Calculated properties

crystal & symmetry & case & method & result & expt. \\
\hline
TiZn2Al5 & C2/m & +1% biaxial strain in the (010) plane & PBEsol & cell volume per atom 15.9 A^3/atom & - \\
CO₂ (carbon dioxide) & Pnma & P = 1 GPa & PBEsol+D3(BJ) & cell volume per atom 12.9 A^3/atom & CO2 (Pa-3) at ambient pressure: volume 14.82 Å³/atom (150 K, diffraction) \\
WCr2PtN & P4/mmm & - & HSE03 & computed electronic band gap 0.00 eV & - \\
hcp copper & - & - & r2SCAN & lowest zone-centre optic mode frequency (negative when imaginary) 114.7 1/cm & - \\
Fe5 Pb1 & P-3m1 & FM & PBEsol & cell volume per atom 13.0 A^3/atom & - \\
Hf1 N1 Sc1 Ti1 & P-3m1 & - & LDA & electronic DOS in a window of about ±0.2 eV centered on the Fermi energy 0.752 states/eV per atom & - \\
AmCl₃ (americium(III) chloride) & P6₃/m & - & HSE06 & cell volume per atom 25.2 A^3/atom & volume 24.86 Å³/atom (diffraction) \\
Al2 As7 Ga5 In1 Sb1 & Pm & +0.5% axial strain in the [001] direction & PBEsol & cell volume per atom 24.4 A^3/atom & - \\